Calculated properties

| crystal | symmetry | system | experimental value | functional | remark | result |
|---|---|---|---|---|---|---|
| delafossite YCuO2 | R-3m | - | YCuO2 (phase not stated): optical gap 3.5 eV | DD-RSH-CAM | - | computed widest gap near the Fermi level 5.097 eV; computed gap between filled and empty levels 5.097 eV |
| wurtzite zinc oxide | - | - | band gap 3.35 eV (wurtzite, 300 K, direct) | hybrid DFT (HSE06) | - | computed widest gap near the Fermi level 2.499 eV; computed gap between filled and empty levels 2.499 eV |
| CuH3NCl | I2_13 | - | - | SG4 | - | computed widest gap near the Fermi level 2.200 eV; computed gap between filled and empty levels 2.200 eV |
| trirutile-type nickel tantalate | - | nickel-site molybdenum, on 1 of 4 sublattice sites | - | hybrid DFT (HSE06) | doubtful | computed widest gap near the Fermi level 1.808 eV; computed gap between filled and empty levels 0.000 eV; net spin moment of the cell 2 μB; largest spin moment on one atom 2.483 μB |
| palladium tetrafluoride | Fdd2 | - | - | hybrid DFT (HSE06) | - | computed widest gap near the Fermi level 3.084 eV; computed gap between filled and empty levels 3.084 eV |
| β-vanadium pentoxide | - | vanadium-site scandium (4-fold site), on 1 of 8 sublattice sites | undoped V2O5 (Pmmn): band gap 2.3 eV | GW (G0W0 from r²SCAN) | doubtful | computed widest gap near the Fermi level 0.761 eV |
| Ag2CdGeSe3Te | Cm | germanium-site bismuth, on 1 of 4 sublattice sites | - | DFT (r2SCAN) | - | computed widest gap near the Fermi level 0.298 eV; computed gap between filled and empty levels 0.000 eV |
| LuSi2NbO8 | I-4 | silicon-site germanium (site 2 of 2), on 1 of 8 sublattice sites | - | DFT (PBEsol) | - | computed widest gap near the Fermi level 2.708 eV; computed gap between filled and empty levels 2.708 eV |
| In2S3 | R-3c | - | In2S3 (β, I41/amd): band gap 2.0 eV (direct) | hybrid DFT (HSE06) | - | computed widest gap near the Fermi level 1.425 eV; computed gap between filled and empty levels 1.425 eV |
| CsKZn2As2 | P-3m1 | neutral Cu interstitial, 24-atom cell | - | hybrid DFT (HSE06) | - | computed widest gap near the Fermi level 0.738 eV; computed gap between filled and empty levels 0.000 eV |
| AgHg2AlS4 | I-42m | - | - | hybrid DFT (HSE06) | - | computed widest gap near the Fermi level 1.594 eV; computed gap between filled and empty levels 1.594 eV |
| wurtz-stannite Ag2CdSiS4 | - | cadmium-site antimony, on 1 of 4 sublattice sites | undoped Ag2CdSiS4 (Pmn21): band gap 2.56 eV (powder, diffuse reflectance) | hybrid DFT (HSE06) | - | computed widest gap near the Fermi level 1.262 eV; computed gap between filled and empty levels 1.262 eV; net spin moment of the cell 1 μB; largest spin moment on one atom 0.319 μB |
| AgCd2TlS4 | I-42m | O substituting for S, 1 in 16 | - | hybrid DFT (HSE06) | doubtful | computed widest gap near the Fermi level 1.044 eV |
| CsRbTl2I4 | P2/m | thallium-site lead (site 1 of 2), on 1 of 8 sublattice sites | - | GW (G0W0 from r²SCAN) | doubtful | computed widest gap near the Fermi level 2.230 eV |
| Mg3V2O8 | Cmce | - | optical gap 3.85 eV (fundamental absorption boundary, optical absorption) | HISS | - | computed widest gap near the Fermi level 5.968 eV; computed gap between filled and empty levels 5.968 eV |
| Sc2Ga2AlN5 | C2/m | nitrogen-site sulfur (next to 4 Ga and 2 Sc), on 1 of 15 sublattice sites | - | DFT-LDA | - | computed widest gap near the Fermi level 0.968 eV; computed gap between filled and empty levels 0.000 eV |
| Y2ZnGeN4 | Pm | nitrogen-site arsenic (next to 2 Ge), on 1 of 16 sublattice sites | - | hybrid DFT (HSE06) | - | computed widest gap near the Fermi level 1.970 eV; computed gap between filled and empty levels 1.970 eV |
| Ba2ZnBi2 | C2/c | zinc-site mercury, on 1 of 6 sublattice sites | - | HISS | - | computed widest gap near the Fermi level 0.578 eV; computed gap between filled and empty levels 0.578 eV |
| Cd3HgTe4 | I-42m | Al substituting for Cd (site 2 of 2), 1 in 15 | Cd0.75Hg0.25Te (alloy, F-43m): optical gap 1.15 eV (film, electrodeposited as x = 0.72, annealed at 300 C with Hg loss, optical absorption) | r²SCAN+D3(BJ)-ATM | - | computed widest gap near the Fermi level 0.763 eV; computed gap between filled and empty levels 0.000 eV |
| RbICl6 | C2/m | - | - | hybrid DFT (HSE06) | - | computed widest gap near the Fermi level 2.406 eV; computed gap between filled and empty levels 2.406 eV |
| MgZrNb2O8 | P2 | - | - | hybrid DFT (HSE06) | - | computed widest gap near the Fermi level 4.972 eV; computed gap between filled and empty levels 4.972 eV |
| RhTe6Cl3 | R-3c | neutral tellurium vacancy, supercell of 40 atoms | - | HSE06+D3(BJ) | - | computed widest gap near the Fermi level 1.545 eV; computed gap between filled and empty levels 1.545 eV |
| Cs2RbFeF6 | Fm-3m | - | - | hybrid DFT (HSE06) | - | computed widest gap near the Fermi level 5.261 eV; computed gap between filled and empty levels 5.261 eV; largest spin moment on one atom 4.268 μB |
| palmierite-type Ba3Nb2O8 | R-3m | barium-site strontium (4-fold site), on 1 of 6 sublattice sites | - | DD-r²SCANH | - | computed widest gap near the Fermi level 7.446 eV; computed gap between filled and empty levels 7.446 eV |
| MgPbSSe | P2/m | selenium-site antimony, on 1 of 8 sublattice sites | - | hybrid DFT (HSE06) | - | computed widest gap near the Fermi level 0.984 eV; computed gap between filled and empty levels 0.000 eV |
| In4NPAs2 | Pmm2 | neutral phosphorus on the indium site (next to 2 N), supercell of 32 atoms | - | hybrid DFT (HSE06) | - | computed widest gap near the Fermi level 0.635 eV; computed gap between filled and empty levels 0.635 eV |
| Ag2In2S3Te | C2 | - | - | HISS | - | computed widest gap near the Fermi level 1.858 eV; computed gap between filled and empty levels 1.858 eV |
| stannite copper cadmium germanium selenide | I-42m | selenium-site nitrogen, on 1 of 16 sublattice sites | undoped Cu2CdGeSe4 (tetragonal stannite, I-42m): band gap 1.2 eV (single crystal, 300 K, optical absorption) | hybrid DFT (HSE06) | - | computed widest gap near the Fermi level 0.901 eV; computed gap between filled and empty levels 0.000 eV |
| tetragonal strontium titanate | - | strontium-site indium, on 1 of 8 sublattice sites | undoped SrTiO3 (perovskite, I4/mcm): band gap 3.22 eV (single crystal, 8 K, photoluminescence) | r²SCAN+D3(BJ) | doubtful: the cell's symmetry or starting geometry may have kept it from a lower structure | computed widest gap near the Fermi level 2.713 eV; computed gap between filled and empty levels 0.000 eV |
| Ga3Al4As6Sb | Imm2 | - | - | DFT (PBEsol) | - | computed widest gap near the Fermi level 0.703 eV; computed gap between filled and empty levels 0.703 eV |
| Sr2CuO2Cl | R-3m | neutral oxygen vacancy, supercell of 24 atoms | - | hybrid DFT (HSE06) | - | computed widest gap near the Fermi level 2.294 eV; computed gap between filled and empty levels 2.294 eV |
| Lu2MoO6 | I-42m | - | - | WC | - | computed widest gap near the Fermi level 3.471 eV; computed gap between filled and empty levels 3.471 eV |